[GGA-PBE] ZnAg3 [Cmmm]: theoretical density = 9.430 g/cm^3, avg. NN distance rNN = 2.882 Å, unit cell dimension a = 5.764 Å, lattice parameter b = 8.093 Å, lattice parameter c = 2.937 Å, average distance from the Zn site to its 12 nearest neighbors = 2.893 Å
[GGA-PBEsol] Ti2BiLiO6 [R3, #146], under biaxial strain of -1.5% in the (0001) plane: unit cell dimension a = 5.284 Å, lattice parameter c = 13.73 Å, theoretical density = 6.119 g/cm^3, avg. NN distance rNN = 1.937 Å, shortest bond length from O to its first coordination sphere = 1.853 Å, maximum distance from O to its first-shell neighbors = 2.357 Å
[GGA-PBEsol] galena (lead sulfide), under 1 GPa: V/N = 25.2 Å³ per atom [experiment: PbS (Fm-3m) at ambient pressure: volume 25.86 Å³/atom (120 K, diffraction)]
[RPBE+D3] InBNAs [P-6m2, #187] (remark: doubtful): mh* (harmonic average over directions) = 0.237 m0
[PW91] NaLiGe2 [C2] (remark: doubtful: it includes the strain energy of another functional's geometry): formation energy = -0.10 eV atom⁻¹
[LAK] TiSnPb2O6 [P4/mmm, #123]: V/N = 13.2 Å³ per atom
[GGA-PBE] CsCl-type iron monoaluminide, under biaxial strain of -0.8% in the (001) plane (remark: without LO-TO splitting): highest phonon wavenumber at q = 0 (without LO–TO splitting) = 353 1/cm
[r²SCAN] tungsten trisulfide [Pm-3m, #221], +4.5% biaxial (001) strain at constant perpendicular cell length (remark: doubtful): lowest optical phonon frequency at Γ (imaginary shown as negative) = -188.1 1/cm